Computed values

Gd₂Te₃(100) (Pnma, No. 62), 11.9 Å thick film by LDA+U (remark: doubtful: it includes the strain energy of another functional's geometry) -> surface formation energy 0.59 J m-2
Tl₂RuCl₂Br₄ (C2/m, No. 12) by HISS -> magnetic moment per atom 0.22 μ_B/atom
HfZr₂NbZn₈ (Cm, No. 8), neutral zirconium vacancy (V_{Zr}) (next to 1 Nb, 12 Zn and 3 Zr), 36 atoms/cell by DFT-r2SCAN -> average outward displacement of the defect's nearest neighbors -0.021 Å, maximum host-atom displacement 0.282 Å
Ca₃Pd(010) (Pnma, No. 62), 9.6 Å thick film by DFT-r2SCAN -> density of states within about 0.2 eV of the Fermi energy 0.659 states/eV per atom
Hf₃Zn₂(110) (P4/mmm, No. 123), 4.6 Å thick film by DFT-r2SCAN -> average nearest-neighbor distance 2.811 Å, separation of the film's two opposite outermost atomic planes 2.436 Å, minimum nearest-neighbour distance 2.772 Å
ScAg8 (I4/mmm), (110) surface, 12.2 Å film by HISS (remark: doubtful: it includes the strain energy of another functional's geometry) -> surface formation energy 0.81 J m-2
ordered In₀.₅Ga₀.₅P(010) (Cm, No. 8), 6.0 Å thick film by r²SCAN+SOC (remark: doubtful: it includes the strain energy of another functional's geometry) -> surface formation energy 0.83 J m-2
CoI₃ (C2/m, No. 12) by PBEsol+DMFT -> calculated band gap 0.56 eV
LaOH(110) (F4̄3m, No. 216), 7.9 Å thick film by HSE12s -> calculated minimum direct band gap 4.324 eV
tetradymite-type Sb₂SeTe₂, bismuth-on-antimony substitution (Bi_{Sb}), 1 out of 14 by r²SCAN+D3(BJ) -> calculated width of the largest electronic gap close to E_F 0.245 eV, calculated energy separation between the highest filled and lowest empty states 0.245 eV [observed: undoped Sb2SeTe2 (R-3m): band gap 0.34 eV (296 K, optical transmission)]
Ba2SiS4 (P21/m), Al substituting for Si, 1 in 4 by PET-OMat-S (machine-learned potential) -> ΔE_sub 0.29 eV
CoPSe (P2₁/c, No. 14), sulfur-on-phosphorus substitution (S_{P}), 1 out of 8 by DFT-HSE06 -> calculated width of the largest electronic gap close to E_F 0.627 eV, calculated energy separation between the highest filled and lowest empty states 0.000 eV
BaMoO₄ (C2/c, No. 15), calcium-on-molybdenum substitution (Ca_{Mo}), 1 out of 4 by DFT-r2SCAN -> calculated width of the largest electronic gap close to E_F 1.569 eV, calculated energy separation between the highest filled and lowest empty states 1.365 eV [observed: undoped BaMoO4 (I41/a): band gap 4.43 eV (Urbach fit of absorption edge)]
SrLa5Ag6 (Cmmm), (010) surface, 8.0 Å film by DFT-HSE06 -> density of states within about 0.2 eV of the Fermi energy 0.851 states/eV per atom
Hf2FePtSb2 (I-42d), (110) surface, 10.9 Å film by vdW-DF-cx (remark: doubtful: it includes the strain energy of another functional's geometry) -> surface formation energy 1.98 J m-2
Sr3NiAg (P-1), neutral B interstitial, 30-atom cell, from the pure elements by PET-OMat-S (machine-learned potential) -> formation energy E_f 0.07 eV
Fe₂Si₈As₃P₅ (P1, No. 1) by SevenNet-l3i5 (machine-learned potential) -> average volume per atom 16.8 A^3/atom
TaMoN₂(112̄0) (P6̄m2, No. 187), 5.7 Å thick film by DFT-r2SCAN -> surface formation energy 2.53 J m-2
Ga₃AlB₃N₇ (R3m, No. 160), oxygen-on-nitrogen substitution (O_{N}) (site 7 of 7), O doping level: 3.57% by DFT-r2SCAN (remark: doubtful) -> total spin magnetic moment of the cell 0.125 μ_B, maximum local spin moment 0.006 μ_B
Ba2Zn2GeSi (P-6m2) by DFT-PBEsol -> density of states within about 0.4 eV of the Fermi energy 0.427 states/eV per atom
HfRuSi(010) (Pnma, No. 62), 4.0 Å thick film by vdW-DF-cx (remark: doubtful: it includes the strain energy of another functional's geometry) -> surface formation energy 2.75 J m-2
AgSbSe₃ (C2/m, No. 12) by DFT-r2SCAN -> average volume per atom 27.5 A^3/atom
NiV₂S₄(010) (C2/m, No. 12), 4.8 Å thick film by SevenNet-l3i5 (machine-learned potential) -> surface formation energy 0.55 J m-2
Ta3C2 (R-3m) by DFT-HSE06 -> calculated band gap 0.00 eV